Ge6SnSSe6 (space group R3m) by r2SCAN+rVV10 → volume 23.2 Å³ per atom
Fe10MnCo (space group P-1) by hybrid DFT (HSE06) (remark: doubtful) → volume 12.7 Å³ per atom
K2ZrPoO6 (space group P4/mmm), P4/mmm-ordered, unlike-pair fraction 67% by DFT-PBEsol → volume 14.1 Å³ per atom
Ge (space group Im-3m) by MS2 → volume 18.0 Å³ per atom [measured: Ge (Fd-3m): volume = 22.63 Å³/atom (diffraction)]
TaTi2 (space group Fd-3m) by DFT (r2SCAN) → volume 17.4 Å³ per atom
Cd6SSeTe4 (space group Cm) by DFT (LDA) → volume 31.1 Å³ per atom
Mg4Bi2N (space group I4/mmm) by DFT-PBEsol → volume 20.2 Å³ per atom
La6Pt2Au (space group P-31m) by DFT-PBEsol → volume 33.5 Å³ per atom
aluminium monoxide (AlO) (space group Imm2), ε_biax = -2% in the (010) plane by PET-OMAD-S+D3(BJ) (machine-learned potential) → volume 14.1 Å³ per atom
LiZr4TiGe4 (space group P4/m) by HISS+SOC → volume 18.1 Å³ per atom
Ti2Fe2Ir2SnAl (space group P-4m2) by hybrid DFT (HSE06) → volume 14.1 Å³ per atom
Mg7CdO8 (space group R-3m) by DFT-PBEsol → volume 9.8 Å³ per atom
HoCoC (space group P42/mmc), at a pressure of 5 GPa by DFT-PBEsol → volume 13.9 Å³ per atom
BaSrZn2Sn2 (space group P-3m1), -1.6% biaxial strain in the (0001) plane by DFT (r2SCAN) → volume 29.4 Å³ per atom
B2 TaRu (space group Pm-3m) by DFT (r2SCAN) → volume 15.8 Å³ per atom [measured: volume = 16.19 Å³/atom (diffraction)]
A-type yttria by MS0 → volume 13.6 Å³ per atom [measured: Y2O3 (Ia-3): volume = 14.91 Å³/atom (diffraction)]